DFT-PBEsol predicts that the (0001) surface of Cs (P63/mmc) (8.8 Å film) (remark: doubtful: it includes the strain energy of another functional's geometry) has a surface energy per unit area of 0.1 J m-2. DFT-PBEsol predicts that the (0001) facet of low quartz (SiO₂) (slab thickness = 9.2 Å) has an EA of 4.6 eV. In the lab, SiO2 (phase not stated) shows an electron affinity of 0.9 eV. AM05 gives the (010) facet of alumotantite (TaAlO₄) (slab thickness = 5.6 Å) (remark: doubtful: it includes the strain energy of another functional's geometry) a surface energy per unit area of 1.0 J m-2. DFT-PBE predicts that HfSi (P63/mmc) has a cell volume per atom of 20 Å³/atom. Experiment gives HfSi (Pnma) a volume of 16.97 Å³/atom (diffraction). MACE-MPA-0 (machine-learned potential) predicts that a Lu₂PBi(112̄0) slab (R3̄m, #166) (slab thickness = 4.0 Å) has a surface energy per unit area of 0.9 J m-2. DFT (LDA) gives a sheet of VPBr (P63mc) (1 layer) a DOS near EF (about ±0.2 eV) of 0.989 states/eV per atom, a spin polarization near the Fermi level of -13.52 % and a highest spin moment of any atom of 0.172 μ_B. HSE06@PBE gives a sheet of Ge2SSe (Pmc21) (1 layer) an E_vac − E_VBM of 4.9 eV. Measurements on Ge2SSe (alloy, Pnma) find an ionisation energy of 5.6 eV (XPS). DFT-PBEsol gives Ti₂Zr₃Si₃ (P6₃/mcm, #193) a DOS near EF (about ±0.4 eV) of 0.585 states/eV per atom. DFT (r2SCAN) predicts that a neutral Na vacancy defect in Na₂Sb₄O₁₁ (R3̄c, #167) (periodic cell with 34 atoms) has a mean radial displacement of the defect's first coordination shell (positive outward) of 0.051 Å and a maximum host-atom displacement Δr_max of 0.070 Å. PET-OMat-S+D3(BJ) (machine-learned potential) predicts that Al₃In₂P₄As (R3m, #160) has a lowest zone-center optical phonon frequency (negative if imaginary) of 41.11 1/cm. vdW-DF-C09 predicts that the neutral O self-interstitial in ilmenite-type SnMnO₃ (40-atom supercell, elemental reference states) (remark: doubtful: it includes the strain energy of another functional's geometry) has an E_form of 1.2 eV. DFT-PBE gives a Nb-for-Hf substitution (site 2 of 2) in Hf₂GeSiO₈ (I4̄, #82) (1/4 substitution) a unit-cell edge length a of 4.826 Å, a length of lattice vector c of 10.45 Å, an average of the 8 shortest interatomic distances from the doping site of 2.185 Å and a relative change in volume per atom of -0.771 %. DFT-PBEsol predicts that C substituting for As in MgCuAs (P4/nmm) (1 in 8) has a unit-cell edge length a of 3.880 Å, a length of lattice vector c of 6.208 Å, an average of the 9 shortest interatomic distances from the doping site of 2.426 Å and a relative change in volume per atom of -4.216 %. PET-OMat-S (machine-learned potential) predicts that RbCsB₂C₁₄ (Imm2, #44) has an ω_max(Γ) of the simulation cell of 1482 1/cm and a CsBC₇–RbBC₇ mixing energy (Amm2 endmembers as reference) of 0.307 meV per atom. DFT-PBEsol predicts that the (010) surface of HfWO4 (Pmmm) (10.3 Å film) has an E_vac − EF of 3.2 eV. DFT (r2SCAN) gives the (110) surface of fluorite-type PtAl2 (Fm-3m) (8.3 Å film) a DOS near EF (about ±0.2 eV) of 0.404 states/eV per atom. DFT (LDA) predicts that a neutral Ge vacancy defect (next to 3 Ge and 1 Si) in Sn₃SiGe₄ (P3m1, #156) (periodic cell with 32 atoms) has a DOS near EF (about ±0.4 eV) of 0.212 states/eV per atom. DFT-PBEsol gives a GaInPSb(112̄0) slab (P3m1, #156) (slab thickness = 6.3 Å) an EA of 4.5 eV. PET-MAD-S 1.6 (machine-learned potential) gives LaPtGa (P-62m) a second-order elastic constant C44 of 40.28 GPa, an ω_max(Γ) of the simulation cell of 159.0 1/cm, a polycrystalline Poisson's ratio ν (Hill average) of 0.351, a longitudinal sound speed in the polycrystalline material of 3.417 km s⁻¹, a polycrystalline shear wave velocity of 1.635 km s⁻¹ and a Debye temperature from elastic wave velocities of 195.4 K. rev-vdW-DF2 gives In₆Se₅S (Cm, #8) (remark: doubtful: the gap is so narrow that the bands may be inverted) a mh* (harmonic average over directions) of 0.077 m_e. LAK predicts that SnTiZrPb₃O₉ (Pm, #6) (remark: doubtful) has an effective mass of electrons of 4.18 m_e. LAK gives Al substituting for Ni in FeCoPtNi (Pmmm) (25% Al) a DOS near EF (about ±0.4 eV) of 0.378 states/eV per atom, a spin polarization near the Fermi level of -43.75 %, a total spin magnetic moment of the cell of 23.23 μ_B and a highest spin moment of any atom of 3.207 μ_B. DFT-PBEsol gives a P-for-Ge substitution in Si₂GeSn (P3m1, #156) (1/9 substitution) a ΔE_sub of -0.1 eV. optB88-vdW gives a neutral Y vacancy defect (next to 6 Te) in YTeF (R3̄m, #166) (24-atom supercell, elemental reference states) (remark: doubtful) an E_form of 5.3 eV.